Mg3Zr (P4/mmm) by PET-OMAD-S (machine-learned potential) -> elastic modulus C44 53.97 GPa, VRH Poisson's ratio 0.228, longitudinal sound velocity vl (polycrystalline) 5.343 km s⁻¹, shear sound speed (polycrystalline) 3.173 km s⁻¹, Debye temperature derived from elastic moduli 375.1 K
KLaIn2Br6 (R3), constrained to the KYIn2Br6 lattice by GGA-PBEsol -> lowest zone-center optical phonon frequency (negative if imaginary) 29.10 1/cm, ε∞ (isotropic average) 4.006, direction-averaged n(0) 2.002, linear birefringence (e-ray index minus o-ray index) -0.049
SrSn3Se4 (Cmmm), constrained to the CaSn3Se4 lattice by r²SCAN -> mean nearest-neighbour distance 2.996 Å, average distance from the Sr site to its 6 nearest neighbors 3.036 Å
HfPt (Pmma) by HISS -> atomic volume 18.3 Å3/atom; vs observed: HfPt (Pm-3m): volume = 16.85 Å³/atom (diffraction)
ZrAuZn2 (F-43m) by HSE -> average DOS within approximately ±0.2 eV of the Fermi level 0.312 states/eV per atom, mean Fermi speed 7.362 10⁵ m/s
SrAuCuSi2 (I-4m2) by WC -> ΔEf -0.48 eV per atom
HfRhPtAu (Pmmm) by PET-OMAD-S (machine-learned potential) -> lowest zone-center optical phonon frequency (negative if imaginary) 102.8 1/cm
Zn2SnSe4 (I-4) by HSE -> calculated band gap Eg 1.80 eV
Y2In2S (R-3m) by GGA-PBEsol -> lowest zone-center optical phonon frequency (negative if imaginary) 45.55 1/cm
MoHf2C3 (P3m1) by WC -> atomic volume 14.5 Å3/atom
BeCuAgGeS4 (I-4), constrained to the BeCuAgGeSe4 lattice by GGA-PBEsol -> lowest zone-center optical phonon frequency (negative if imaginary) 62.13 1/cm
CsBe4P3 (P4/mmm) by r²SCAN (remark: without LO-TO splitting) -> highest phonon wavenumber at q = 0 (without LO–TO splitting) 616 1/cm